First-principles data

* BaCaTi2O6 [R3m]: rigid-ion Morse (force field) (remark: doubtful) longitudinal speed of sound in a polycrystal 7.654 km/s, transverse speed of sound in a polycrystal 4.348 km/s, elastic Debye temperature 625.8 K
* Co2Ni2AlSi7 [Fmm2]: DFT (LDA) density of states within about 0.4 eV of the Fermi level 0.270 states/eV per atom
* Na3Cu5O4 [Cm], under biaxial strain of -2.4% in the (001) plane: DFT-PBEsol lattice constant a 5.590 Å, lattice constant b 5.897 Å, lattice constant c 9.806 Å, density 4.650 g/cm³, mean distance to the nearest neighbour 1.934 Å, shortest distance from O to its first shell of neighbours 1.779 Å
* ordered Sn0.0625Si0.4375Ge0.5 [P-4m2], [001]–[100] shear strain: +1.5%: DFT-PBEsol energy relative to the unstrained cell 0.975 meV/atom, shear stress 0.936 GPa
* orthorhombic molybdenum hemicarbide, uniaxial strain ε = +3% along [100]: DFT-PBE lattice constant a 4.890 Å, lattice constant b 5.994 Å, lattice constant c 5.163 Å, density 8.951 g/cm³, mean distance to the nearest neighbour 2.107 Å, shortest distance from Mo to its first shell of neighbours 2.107 Å; vs measured: Mo2C (Pbcn): a = 4.737, b = 6.032, c = 5.202 Å (powder XRD, on the paper's own axes); unstrained Mo2C (α, Pbcn): density = 8.9 g/cm³
* anti-K2NiF4-type Ca4Sb2O: DFT-PBEsol density 4.016 g/cm³, mean distance to the nearest neighbour 2.655 Å, lattice constant a 4.641 Å, lattice constant c 16.12 Å, mean distance from the Sb site to its 9 nearest neighbours 3.256 Å; vs measured: a = 4.677, c = 16.342 Å (diffraction)
* ordered W0.5Mo0.5Ge0.5Si1.5 [P4mm], under biaxial strain of +2.4% in the (001) plane: DFT-PBE calculated band gap 0.0 eV
* 4H-elemental silicon: DFT-r2SCAN volume 20 Å³/atom; vs measured: Si (Fd-3m): volume = 20.02 Å³/atom (298 K, diffraction)
* Pd3Au [Pm-3m], on the lattice of Ag3Au: DFT-PBEsol (remark: doubtful) mean Fermi velocity 2.248 10⁵ m/s
* HgCdSeTe [Pmm2], -4.5% biaxial strain in the (010) plane: DFT-PBEsol volume 30 Å³/atom
* InCu3O2 [P2], under biaxial strain of +1.2% in the (001) plane: PET-MAD-S 1.6 (machine-learned potential) volume 15 Å³/atom
* PdCoSi4 [P4/mmm], under biaxial strain of +1.5% in the (001) plane: DFT-PBEsol density of states within about 0.2 eV of the Fermi level 0.209 states/eV per atom, energy relative to the unstrained cell 2.403 meV/atom, mean in-plane stress, positive in tension 1.812 GPa